Within GGA-PBE, orthorhombic Zn5SSe3Te(010) surface (space group Imm2) (d_slab = 8.0 Å) is found to have an ionization potential of 5.16 eV.
Within HSE06@PBE, ZB InP(110) surface (d_slab = 8.4 Å) is found to have an ionization potential of 5.63 eV. In the lab, it shows an ionisation energy of 5.69 eV ((110) face, photothreshold).
Within HSE, wurtzite MgTe(11-20) surface (d_slab = 20.5 Å) is found to have an ionization potential of 6.43 eV.
trigonal Te(0001) surface (d_slab = 5.9 Å) was studied in GGA-PBEsol, where its ionization potential equals 5.39 eV. As measured, Te (P3121) has an ionisation energy of 4.9 eV (photoemission threshold).
Within LDA, a sheet of Sb4S3Se3 (space group Pmn21) (2 layers) is found to have an ionization potential of 5.53 eV.
A 2D sheet of 2H-WTe2 (space group P6_3/mmc) (2 monolayers) was studied in rev-vdW-DF2, where its ionization potential equals 4.86 eV.
The (100) surface of In3NPAs (space group Imm2) (4.0 Å film) was studied in revTPSS, where its ionization potential equals 4.69 eV.
wurtzite AlN(11-20) surface (d_slab = 6.3 Å) was studied in GGA-PBEsol, where its ionization potential equals 5.90 eV. Experimentally, AlN (P63mc) has an ionisation energy of 9.5 eV (air-exposed epitaxial film, unchanged after sputter and anneal, synchrotron ARUPS).
Within GGA-PBE, the (010) surface of Mg3Cd2O5 (space group Immm) (4.4 Å film) is found to have an ionization potential of 5.06 eV.
The (110) surface of C (space group Fd-3m) (6.3 Å film, hydrogen-capped) was studied in r²SCAN+rVV10, where its ionization potential equals 3.38 eV.
Within GGA-PBE, a (11-20) slab of ScInN2 (approximately 7 Å thick) is found to have an ionization potential of 4.59 eV.
Within r²SCAN+D3(BJ), a sheet of rhombohedral Sb2Te3 (space group R-3m) (1 layer) is found to have an ionization potential of 5.08 eV.
Within PBE+D3, the (110) surface of chalcopyrite AgInSe2 (space group I-42d) (4.3 Å film) is found to have an ionization potential of 5.75 eV.
Within PBEsol+D3, chalcopyrite CuAlTe2(110) surface (d_slab = 8.6 Å) is found to have an ionization potential of 5.02 eV.
Within GGA-PBEsol, 2H-CuScO2(11-20) surface (space group P6_3/mmc) (d_slab = 6.4 Å) is found to have an ionization potential of 4.43 eV.
A (0001) slab of AgCu3O2 (approximately 12 Å thick, indexed in the unit cell of the ordered structure) was studied in GGA-PBE, where its ionization potential equals 5.33 eV.
A neutral Sb antisite on the Bi site (next to 1 Se and 5 Te) in a sheet of Bi3SbSeSTe4 (20 atoms/cell) was studied in LDA (remark: doubtful), where its ionization potential equals 5.32 eV.
Within GGA-PBE, the (100) surface of HfO2 (space group C2/m) (18.9 Å film) is found to have an ionization potential of 5.65 eV.
A 2D sheet of Sn3GeTeS3Se4 was studied in GGA-PBEsol, where its ionization potential equals 5.80 eV.
A 2D sheet of α-GeSe (2 monolayers) was studied in RPBE, where its ionization potential equals 4.62 eV. Experimentally, GeSe (orthorhombic (GeS-type, Pnma)) has an ionisation energy of 5.47 eV (photoemission).
trigonal Cd2HgS2Te(11-20) surface (space group P3m1) (d_slab = 6.4 Å) was studied in PW91, where its ionization potential equals 5.58 eV.
A sheet of W2Se3S (space group Cm) (1 layer) was studied in LDA (remark: doubtful), where its ionization potential equals 5.63 eV.
A 2D sheet of Sb2SeTe2 was studied in GGA-PBE (remark: doubtful), where its ionization potential equals 5.00 eV.
Within SCAN, a sheet of 1T-HfS2 (space group P-3m1) (4 layers) is found to have an ionization potential of 6.60 eV.
Within PW91, the (11-20) surface of Al2BAs3 (space group P3m1) (5.8 Å film) is found to have an ionization potential of 4.47 eV.
Within GGA-PBE, the (110) surface of chalcopyrite CuInS2 (space group I-42d) (3.9 Å film) is found to have an ionization potential of 5.41 eV. Experiment gives CuInS2 (I-42d) an ionisation energy of 5.05 eV.
orthorhombic AlTaO4(010) surface (space group Pbcn) (d_slab = 16.9 Å) was studied in GGA-PBEsol, where its ionization potential equals 7.07 eV.
Within GGA-PBE, monoclinic Al3BP4(010) surface (space group Cm) (d_slab = 5.6 Å) is found to have an ionization potential of 5.52 eV.
α-cristobalite SiO2(001) surface (d_slab = 12.4 Å) was studied in GGA-PBE, where its ionization potential equals 8.10 eV. When SiO2 (amorphous) is measured, the ionisation energy is 9.4 eV.
Within GGA-PBE, the (010) surface of SnGe (space group P21/m) (6.6 Å film, hydrogen-capped) is found to have an ionization potential of 4.65 eV.
Within WC, hexagonal GaP(11-20) surface (d_slab = 7.8 Å) is found to have an ionization potential of 5.54 eV. In the lab, GaP (F-43m) shows an ionisation energy of 6.01 eV.
zinc-blende GaN(110) surface (d_slab = 9.5 Å) was studied in PBEsol+D3(BJ), where its ionization potential equals 5.66 eV. Experimentally, GaN (P63mc) has an ionisation energy of 7.5 eV (p-type; sum of electron affinity and band gap).